Computed values

| crystal | symmetry | measured | method | result |
|---|---|---|---|---|
| Cu6TaNbSe8 | P-42m | - | PET-OMAD-S (machine-learned potential) | G_VRH 21.90 GPa; Hill-averaged Young's modulus 54.66 GPa; stiffness matrix element C11 75.38 GPa; stiffness matrix element C12 16.59 GPa; stiffness matrix element C13 16.58 GPa; stiffness matrix element C33 75.07 GPa |
| NbW3 | Fm-3m, no. 225 | - | SevenNet-l3i5 (machine-learned potential) | G_VRH 72.85 GPa; Hill-averaged Young's modulus 202.5 GPa; stiffness matrix element C11 389.7 GPa; stiffness matrix element C12 264.2 GPa; stiffness matrix element C44 80.49 GPa; Poisson's ratio from the Hill-averaged bulk and shear moduli 0.390 |
| zinc-blende CuCl | F-43m | shear modulus 8.9 GPa, Young's modulus 24.8 GPa, C11 47 GPa (sphalerite, 300 K), C12 36.3 GPa (cubic, single crystal, 298 K), C44 13.6 GPa (single crystal, 300 K) | GFN1-xTB (tight binding) | G_VRH 12.60 GPa; Hill-averaged Young's modulus 35.32 GPa; stiffness matrix element C11 69.52 GPa; stiffness matrix element C12 54.81 GPa; stiffness matrix element C44 18.07 GPa |
| TaGeC2 | P6_3mc, no. 186 | - | PET-MAD-S 1.6 (machine-learned potential) | G_VRH 84.76 GPa; Hill-averaged Young's modulus 220.3 GPa; stiffness matrix element C11 323.0 GPa; stiffness matrix element C12 83.86 GPa; stiffness matrix element C13 136.1 GPa; stiffness matrix element C33 290.1 GPa |
| epsilon-InSe | P-6m2 | - | PBE+D3(BJ) | G_VRH 14.43 GPa; Hill-averaged Young's modulus 36.69 GPa; stiffness matrix element C11 61.66 GPa; stiffness matrix element C12 22.36 GPa; stiffness matrix element C13 13.44 GPa |
| HfSiC2 | P6_3mc, no. 186 | - | SevenNet-0 (machine-learned potential) | G_VRH 67.88 GPa; Hill-averaged Young's modulus 182.0 GPa; stiffness matrix element C11 314.5 GPa; stiffness matrix element C12 150.3 GPa; stiffness matrix element C13 117.8 GPa; stiffness matrix element C33 315.6 GPa |
| La3TiO6 | P-62m, no. 189 | - | SevenNet-l3i5 (machine-learned potential) | G_VRH 16.87 GPa; Hill-averaged Young's modulus 47.48 GPa; stiffness matrix element C11 107.9 GPa; stiffness matrix element C12 71.18 GPa; stiffness matrix element C13 62.67 GPa; stiffness matrix element C33 165.2 GPa |
| Y4PTe3 | Pm-3m, no. 221 | - | optB88-vdW | G_VRH 33.95 GPa; Hill-averaged Young's modulus 87.72 GPa; stiffness matrix element C11 176.9 GPa; stiffness matrix element C12 16.87 GPa; stiffness matrix element C44 17.47 GPa |
| La2CuTiO6 | Fm-3m, no. 225 | - | MACE-MPA-0 (machine-learned potential) | G_VRH 50.53 GPa; Hill-averaged Young's modulus 138.8 GPa; stiffness matrix element C11 221.2 GPa; stiffness matrix element C12 164.0 GPa; stiffness matrix element C44 74.01 GPa; Poisson's ratio from the Hill-averaged bulk and shear moduli 0.374 |
| zinc-blende ZnTe | - | shear modulus 23.5 GPa, Young's modulus 61.1 GPa, C11 71.3 GPa (cubic), C12 40.78 GPa (cubic, single crystal, 298 K, constant E), C44 31.2 GPa (cubic) | PBEsol+D3(BJ) | G_VRH 24.85 GPa; Hill-averaged Young's modulus 64.95 GPa; stiffness matrix element C11 77.04 GPa; stiffness matrix element C12 45.60 GPa; stiffness matrix element C44 33.77 GPa |
| La2Cu2ZnSn | Pc, no. 7 | - | PET-OMat-S (machine-learned potential) | G_VRH 19.46 GPa; Hill-averaged Young's modulus 51.74 GPa |
| CdBe4SSe4 | Imm2, no. 44 | - | PET-OMat-S (machine-learned potential) | G_VRH 40.79 GPa; Hill-averaged Young's modulus 102.2 GPa; Poisson's ratio from the Hill-averaged bulk and shear moduli 0.252; longitudinal acoustic velocity (polycrystalline average) 5.307 km s⁻¹; S-wave velocity of the polycrystalline material 3.055 km s⁻¹; elastic Debye temperature θD 379.4 K |